## Na6GaAlF12 [R-3m]
GGA-PBEsol results
atomic volume: 12.9 Å3/atom

## pyrochlore In2Ge2O7, under uniaxial strain of -1.2% in the [111] direction
GGA-PBE results
atomic volume: 10.9 Å3/atom
measured: unstrained In2Ge2O7 (C2/m): volume 12.54 Å³/atom (diffraction)